{"formula": "theta-Al2O3", "sg": "C2/m", "xc": "MACE-MPA-0+D3(BJ) (machine-learned potential)", "mean atomic volume [Å^3/atom]": 9.5, "experiment": "volume 9.37 Å³/atom (diffraction)"}
{"formula": "hexagonal FeGe", "xc": "SevenNet-0 (machine-learned potential)", "mean atomic volume [Å^3/atom]": 14.4, "experiment": "FeGe (P213): volume 12.89 Å³/atom (diffraction)"}
{"formula": "HfZrTi6O16", "sg": "Pmmm", "xc": "GFN1-xTB (tight binding)", "mean atomic volume [Å^3/atom]": 9.7}
{"formula": "WSeTe", "sg": "Pm", "xc": "LDA", "mean atomic volume [Å^3/atom]": 22.3}
{"formula": "InAlO3", "sg": "R3m", "xc": "MACE-MPA-0 (machine-learned potential)", "mean atomic volume [Å^3/atom]": 11.2}
{"formula": "PtCuTeS", "sg": "I-4m2", "xc": "r²SCAN", "mean atomic volume [Å^3/atom]": 18.3}
{"formula": "Na6Li2HfO6", "sg": "P1", "xc": "SevenNet-0 (machine-learned potential)", "mean atomic volume [Å^3/atom]": 12.5}
{"formula": "Al8C3Si2Ge", "sg": "Cm", "xc": "LDA", "mean atomic volume [Å^3/atom]": 15.2}
{"formula": "HfZrCN", "sg": "P2_1/m", "xc": "SevenNet-0 (machine-learned potential)", "mean atomic volume [Å^3/atom]": 12.5}
{"formula": "anti-CdI2-type Ti2O", "xc": "SevenNet-l3i5 (machine-learned potential)", "mean atomic volume [Å^3/atom]": 12.3}
{"formula": "RuNiGe2", "sg": "P4/mmm", "xc": "PET-OMat-S (machine-learned potential)", "mean atomic volume [Å^3/atom]": 13.5}
{"formula": "Ge2SiN4", "sg": "P21/m", "xc": "PBE", "mean atomic volume [Å^3/atom]": 12.0}